Computed values

Q: What does r²SCAN give for CdSnAsP (Ama2, #40) (C2-ordered, unlike-pair fraction 58%)?
A: The configurational energy (I212121 ordering taken as zero) is 2.363 meV atom⁻¹.

Task: estimate the HSE12s result for TaVB4 (Pmma, #51).
Answer: mean atomic volume 8.4 Å³/atom

Task: estimate the HSE result for SrZrP2O8 (P-3m1).
Answer: mean atomic volume 14.1 Å³/atom

Task: estimate the GGA-PBEsol result for chalcopyrite CdSnP2 (I-42d) (+3.6% shear strain between [110] and [001]) (remark: doubtful: the gap is so narrow that the bands may be inverted).
Answer: directionally averaged hole effective mass (harmonic mean) 0.082 m0

Q: What does GGA-PBEsol give for orthorhombic zinc germanium nitride (+2% [001] uniaxial strain)?
A: The directionally averaged hole effective mass (harmonic mean) is 0.474 m0, the ΔE vs. the undeformed cell is 4.554 meV atom⁻¹ and the uniaxial normal stress (compression negative) is 6.589 GPa.

Task: estimate the GFN1-xTB (tight binding) result for Mo3S4Se2 (Cm, #8) (remark: doubtful: it relaxed to a cell whose proportions differ from the given one's by over 8%).
Answer: directionally averaged hole effective mass (harmonic mean) 1.133 m0, Voigt–Reuss–Hill shear modulus 27.41 GPa, Hill-averaged Young's modulus 69.68 GPa and Poisson's ratio (Voigt–Reuss–Hill average) 0.271

Q: What does vdW-DF3-opt1 give for Zr2C3 (Cmcm, #63) (lattice parameters set to Zr2B3 values)?
A: The average DOS within approximately ±0.2 eV of the Fermi level is 0.284 states/eV per atom.

Task: estimate the r²SCAN result for Nb2SbO7F (Cmmm) (-1.5% biaxial strain in the (001) plane).
Answer: mean atomic volume 11.7 Å³/atom

Task: estimate the MACE-MPA-0 (machine-learned potential) result for Ni5CuSb2 (R3m, #160) (R3m-ordered, unlike-pair fraction 25%).
Answer: formation energy -0.03 eV per atom

Q: What does GGA-PBEsol give for Hf4InC2Bi (P-6m2, #187)?
A: The reflectivity R(λ = 589 nm) is 49.68 %, the refractive index n (λ = 589 nm) is 3.154, the k (589 nm) is 2.796, the refractive index n (λ = 193 nm) is 1.567 and the k (193 nm) is 2.361.

Task: estimate the DD-RSH-CAM result for BaHfP2O8 (P-3m1, #164).
Answer: strong optical absorption onset E_onset at 10 μm⁻¹ 9.210 eV, reflectivity R(λ = 589 nm) 4.982 %, refractive index n (λ = 589 nm) 1.575, k (589 nm) 0.000, refractive index n (λ = 193 nm) 1.679 and k (193 nm) 0.000

Q: What does rev-vdW-DF2 give for SnSSe (Pm, #6)?
A: The mean atomic volume is 24.6 Å³/atom.

Task: estimate the rev-vdW-DF2 result for Ti3SnSe3Te5 (P3m1).
Answer: formation energy -0.56 eV per atom

Task: estimate the revTPSS result for NaBa2Sr2B3N6 (Fmmm).
Answer: electron band mass 0.38 m0

Q: What does PET-OMat-S+D3(BJ) (machine-learned potential) give for mercury(II) oxide (HgO) (P3_221, #154) ((10-10) in-plane biaxial strain of -0.75%)?
A: The mean atomic volume is 16.7 Å³/atom.
Measurements on unstrained HgO (Imm2) find a volume of 16.13 Å³/atom (diffraction).

Q: What does LDA give for V4RhPt (F-43m, #216) ((001) in-plane biaxial strain of +1.2%)?
A: The average DOS within approximately ±0.2 eV of the Fermi level is 0.954 states/eV per atom.

Task: estimate the r²SCAN result for Ba2Bi2O5 (P2_1/c, #14).
Answer: electron band mass 0.59 m0

Q: What does PET-OMat-S (machine-learned potential) give for In3Ga2P2Sb3 (R3m, #160) (remark: without LO-TO splitting)?
A: The ω_max(Γ) is 295 1/cm.

Q: What does MS-PBEl give for PbSn4HgSe6 (P2/m)?
A: The mean atomic volume is 27.2 Å³/atom.

Q: What does LDA give for Rb2AgAuH6 (I4/mmm)?
A: The directionally averaged hole effective mass (harmonic mean) is 0.298 m0.

Q: What does GW (G0W0@r2SCAN) give for Mg4Mo3WN8 (Imm2, #44) ((001) in-plane biaxial strain of -1%)?
A: The calculated Eg is 1.21 eV.

Task: estimate the SOGGA result for Mg2CdZn4O7 (R3m) (remark: doubtful: it includes the strain energy of another functional's geometry).
Answer: formation energy -1.66 eV per atom

Task: estimate the rev-vdW-DF2 result for NS2 (Im-3).
Answer: Poisson's ratio (Voigt–Reuss–Hill average) 0.305

Task: estimate the r²SCAN result for In3P2As (I4/mmm, #139).
Answer: calculated Eg 0.00 eV

Task: estimate the HSE result for C8H4Cr2S8P2 (Cmce, #64).
Answer: calculated Eg 1.98 eV

Task: estimate the HSE result for orthorhombic copper cadmium germanium sulfide (+1.6% [001] uniaxial strain).
Answer: a 7.705 angstrom, lattice parameter b 6.555 angstrom, lattice constant c 6.419 angstrom, ρ 4.511 g/cm3, average nearest-neighbor distance ⟨dNN⟩ 2.296 angstrom and shortest S–X distance (X in the first shell) 2.231 angstrom
When Cu2CdGeS4 (Pmn21) is measured, a = 7.692, b = 6.555, c = 6.299 Å (diffraction, on the paper's own axes). When unstrained Cu2CdGeS4 (orthorhombic, Pmn21) is measured, the density is 4.6 g/cm³ (calculated from X-ray cell).

Q: What does GGA-PBEsol give for K2AgF3 (P-3m1, #164) (remark: without LO-TO splitting)?
A: The ω_max(Γ) is 281 1/cm.

Task: estimate the GGA-PBEsol result for Sc3NbCo4 (P4/mmm, #123).
Answer: average DOS within approximately ±0.2 eV of the Fermi level 0.801 states/eV per atom, near-EF spin polarization 13.14 % and maximum local spin moment 0.546 μ_B

Q: What does HSE06+D3(BJ) give for ZrSnPt3Se10 (P3m1, #156)?
A: The calculated Eg is 0.00 eV.

Task: estimate the vdW-DF-C09 result for SrLiAs (P6_3/mmc, #194).
Answer: C13 23.65 GPa, C33 66.25 GPa, C44 39.93 GPa, Poisson's ratio (Voigt–Reuss–Hill average) 0.168, polycrystalline longitudinal sound velocity 4.845 km/s and vt (polycrystal) 3.061 km/s

Q: What does r2SCAN+D3(BJ) give for C18H12CuS12 (P-1, #2) ((010) in-plane biaxial strain of -0.75%)?
A: The a is 6.316 angstrom, the lattice parameter b is 7.291 angstrom, the lattice constant c is 11.94 angstrom, the ρ is 2.118 g/cm3, the average nearest-neighbor distance ⟨dNN⟩ is 1.372 angstrom and the shortest S–X distance (X in the first shell) is 1.707 angstrom.

Task: estimate the GGA-PBEsol result for BaSrO4 (C2/m, #12) (at a pressure of 8 GPa).
Answer: strong optical absorption onset E_onset at 10 μm⁻¹ 6.091 eV, reflectivity R(λ = 589 nm) 11.35 %, refractive index n (λ = 589 nm) 2.016, k (589 nm) 0.000, refractive index n (λ = 193 nm) 2.713 and k (193 nm) 0.379